## BaNb4O6 in P4/mmm
optB86b-vdW results
N(E) within ~0.4 eV of EF: 0.267 states/eV per atom

## MgZn4S4Se in Imm2, (100) surface, 7.7 Å film
BEEF-vdW results
VBM depth below vacuum: 6.20 eV

## Co₄TaZr in F4̄3m, no. 216
EAM (force field) results
average volume per atom: 13.5 Å^3/atom

## PdZr₂Si₂ in Immm, no. 71
HSE06 hybrid DFT results
N(E) within ~0.4 eV of EF: 0.458 states/eV per atom

## TaNi5 in C2/m, (110) surface, 12.8 Å film
r2SCAN+rVV10 results
N(E) within ~0.2 eV of EF: 0.835 states/eV per atom

## Ag₃Ba₅ in Fmmm, no. 69, indium on the silver site (In_{Ag}) (10-fold site), substituted fraction x = 1/12
DFT (PBEsol) results
substitution energy: -0.70 eV

## Mo₃W₅ in P4/mmm, no. 123
DFT (PBEsol) results
computed Eg: 0.00 eV

## Cu2ZnSnS4 in C2
HSE06 hybrid DFT results
computed Eg: 1.48 eV

## InSb2Se in R3m, sheet, 1 layer
r2SCAN+D3(BJ) results
cleavage energy: 0.46 J/m²

## GaNi₂Sc₃ in P4/mmm, no. 123, cobalt on the nickel site (Co_{Ni}), substituted fraction x = 1/8
r2SCAN+rVV10 results
substitution energy: 0.49 eV

## ZnBeS₂(1 0 0) surface in Pna2₁, no. 33, film thickness 12.4 Å
SCAN+rVV10 results
CBM depth below vacuum: 2.87 eV

## Li2AuSn2 in Fddd
HSE06 hybrid DFT results
N(E) within ~0.4 eV of EF: 0.217 states/eV per atom

## Ga₃Co₂Sc in Cmcm, no. 63
SCAN+rVV10 results
remark: doubtful: the cell isn't fully relaxed
E_form: -0.44 eV per atom

## Ga₂Ti₂Mg(1 0 0) surface in P4/mbm, no. 127, film thickness 6.9 Å
r2SCAN meta-GGA results
surface energy γ: 1.90 J/m²

## Pb₂SSe in P4/mmm, no. 123, neutral selenium-on-sulfur antisite defect (Se_{S}), supercell of 32 atoms
HSE06 hybrid DFT results
computed widest gap in the density of states around EF: 0.742 eV
computed energy gap between occupied and unoccupied states: 0.742 eV
observed: undoped PbS0.5Se0.5 (alloy, Fm-3m): band gap 0.33 eV (300 K)

## Ni₅SbGe₂S₈ in P4̄2m, no. 111, middle dopant–dopant configuration
r2SCAN meta-GGA results
remark: doubtful
pair interaction energy (negative = attractive): -0.113 eV

## Cr3Si-type NiV₃, cadmium on the nickel site (Cd_{Ni}), substituted fraction x = 1/8
r2SCAN meta-GGA results
lattice parameter a: 4.671 Å
doped-site bond distance d_avg, averaged over the 12 nearest neighbours: 2.701 Å
change in average atomic volume: 2.326 %

## Sr4Ir4Ga2SiGe in I4mm
BEEF-vdW results
average volume per atom: 23.7 Å^3/atom

## AuPd₃Fe₂(1 1 0) surface in P4/mmm, no. 123, film thickness 3.9 Å
DFT (PBEsol) results
surface energy γ: 1.91 J/m²

## Al₄Cr₃(1 0 0) surface in I4/mmm, no. 139, film thickness 7.5 Å
DFT (PBEsol) results
remark: doubtful
average nearest-neighbor distance ⟨dNN⟩: 2.516 Å
film thickness measured between the outermost atomic centers: 6.169 Å
minimum interatomic distance: 2.335 Å

## Cd₃MgSSe₃ in Cm, no. 8
PET-MAD-S 1.6 (machine-learned potential) results
B0: 51 GPa

## ZnCd₃Se₃Te in Cm, no. 8
DFT (PBEsol) results
vt (polycrystal): 1.701 km/s
Debye temperature ΘD from the average sound velocity: 187.6 K

## Zn₂Ni₃W(1 1 0) surface in P4/mmm, no. 123, film thickness 7.5 Å
r2SCAN meta-GGA results
workfunction: 4.66 eV

## Ga₂Ni₃Mn in P3̄m1, no. 164
r2SCAN-L results
N(E) within ~0.2 eV of EF: 0.586 states/eV per atom
spin polarization P close to the Fermi level: -24.76 %
largest atomic spin magnetic moment: 3.547 Bohr magnetons

## In₃Ni₂ in P3̄m1, no. 164, iridium on the indium site (Ir_{In}) (6-fold site), substituted fraction x = 1/18
r2SCAN meta-GGA results
lattice parameter a: 4.370 Å
unit cell dimension c: 5.260 Å
doped-site bond distance d_avg, averaged over the 6 nearest neighbours: 2.654 Å
change in average atomic volume: -1.131 %

## Zn₁₀STe₉ in P1, no. 1
HSE06 hybrid DFT results
lattice parameter a: 4.305 Å
lattice parameter b: 7.437 Å
unit cell dimension c: 17.70 Å

## AlAuTa₂(1 1 0) surface in P4mm, no. 99, film thickness 8.0 Å
DFT (PBEsol) results
workfunction: 4.60 eV

## Ni₄CoFeS₈ in I4̄m2, no. 119, neutral vacant sulfur site (Va_{S}) (next to 1 Co and 3 Ni), supercell of 28 atoms
r2SCAN meta-GGA results
average outward movement of the atoms coordinating the defect site: 0.129 Å
largest host-atom relaxation distance: 0.270 Å

## M-type GdTaO4 in C2/c, Pb substituting for Ta, 1 in 4
DFT (PBEsol) results
substitution energy: 9.26 eV

## Fe₂CaBa₃O₉ in P3̄m1, no. 164
PBEsol+U results
computed energy gap between occupied and unoccupied states: 0.448 eV

## K2NiO2, (110) film, about 11 Å thick, with Co for the outermost Ni
HSE06 hybrid DFT results
CBM depth below vacuum: 1.35 eV

## In₂Ag₃Au₂ in C2/m, no. 12
DFT (PBEsol) results
average volume per atom: 18.2 Å^3/atom